Within r2SCAN+U, monoclinic CaLaCrMoO6 [No. 7] is found to have a net magnetic moment μ of 0.10 Bohr magnetons per atom.

Within r2SCAN+DMFT at 600 K with a fixed double counting, rhombohedral CsMo6Te7 [No. 148] is found to have a magnetic-ion character at the poorer band edge in DMFT, set to 0 if gapless or if a wide band determines the gap of 0.00 %.

Within DFT-r2SCAN, tetragonal FeNi4 [No. 123] is found to have a net magnetic moment μ of 1.20 Bohr magnetons per atom. As measured, Fe0.2Ni0.8 (alloy, Fm-3m) has a saturation moment per atom of 1.06 μB (magnetization below 5 K).

LiGeSbTe3 [P3m1] was studied in DFT-HSE06, where its calculated band gap equals 1.07 eV.